Mo2SiO8 (P2/c) was studied in HSE06, where its calculated band gap E_g equals 4.1 eV.

Within Boltzmann equation in the hybrid HSE06, monoclinic Ca2V3O8 (C2/m) is found to have a relative weight of the Wigner coherence term in κ_lat at 300 K (BTE with the HSE06 hybrid functional) of 12.45 % and an average frequency-normalised phonon broadening at 300 K at the HSE06 level of 4.2 %.

Within HSE06, hexagonal indium monosulfide (P63/mmc) is found to have a calculated band gap E_g of 1.6 eV. In experiments on InS (orthorhombic, Pnnm), the band gap is 1.9 eV.

Na2CaP4O12 (P4/nbm) (gap: HSE06, wavelength: 589, thickness: 500) was studied in r2SCAN with independent particles and HSE06's gap, where its difference in optical absorption threshold between polarizations equals 0.10 eV, its α(589 nm) equals 0.00 per μm, its photovoltaic efficiency limit for an absorber thickness of 500 nm equals 0.0 %, its IPA optical dielectric constant equals 2.48 and its ν_d equals 82.1.

NaNb3O8 (P21/c) was studied in r²SCAN, where its lattice thermal conductivity along the a axis at 300 K from the Boltzmann transport equation with r2SCAN equals 2.67 W/(m K), its b-axis κ_l at T = 300 K obtained by solving the BTE with the r²SCAN functional equals 4.09 W/(m K), its c-axis lattice thermal conductivity at 300 K from the Boltzmann transport equation with r2SCAN equals 2.35 W/(m K), its phonon mean free path at 50% cumulative lattice thermal conductivity at 300 K (BTE, r2SCAN) equals 27.1 nm, its isotope-pure κ_ph at T = 300 K, averaged over directions (BTE, r2SCAN) equals 3.00 W/(m K) and its 4ph scattering rate Γ_4ph normalised by the total rate for heat-carrying modes at 300 K (BTE with r2SCAN force constants) equals 4.8 %.

Within r²SCAN, ferroelectric orthorhombic zirconia is found to have a cell volume per atom of 11 Å³/atom. Experimentally, it has a volume of 11.28 Å³/atom (diffraction).

Within r2SCAN+rVV10, tetragonal BaTiN2 (P4/nmm) is found to have a calculated minimum vertical gap between the valence and conduction bands of 1.19 eV.

Within r2SCAN, with independent particles, tetragonal ScTiO (P4/nmm) is found to have a film k at 193 nm of 1.25 and a film refractive index at 193 nm of 1.38.

Within r2SCAN0, monoclinic Zn2AuF5 (C2/c) is found to have an ε_inf of 2.55, a min. optical phonon freq. (Γ point) of 32 cm⁻¹ and a highest Γ-point phonon frequency including LO–TO splitting of 557 cm⁻¹.

zinc-blende GeSi (F-43m) was studied in MPB, on r2SCAN with the gap of HSE06, where its min. pitch of two adjacent waveguides operating at 1550 nm equals 974 nm.

triclinic Ca4TiN4 (P-1) was studied in HSE06+D3, where its calculated band gap E_g equals 2.6 eV.

Within r2SCAN+rVV10, orthorhombic Ca4Pd5P5 (Cmcm) is found to have a shear elastic modulus of 43 GPa and a modulus of elasticity in tension of 114 GPa.

Within r²SCAN, the (10-14) surface of rhombohedral ordered Mg0.5Cd0.5Te (R3m) is found to have a surface energy per unit area of 0.4 J m-2.

Within HSE06, perfluoropentacene (C22F14) (P21/c) is found to have a calculated minimum vertical gap between the valence and conduction bands of 0.84 eV. Measurements on C22F14 (P21/c) find a band gap of 2.5 eV (film, 10 nm).

monoclinic CuMg5O6 (C2/m) was studied in r2SCAN+U, where its shear elastic modulus equals 103 GPa and its modulus of elasticity in tension equals 256 GPa.

Within r2SCANh, monoclinic CuHgMn2O6 (C2/m) is found to have an E_form of -1.4 eV per atom.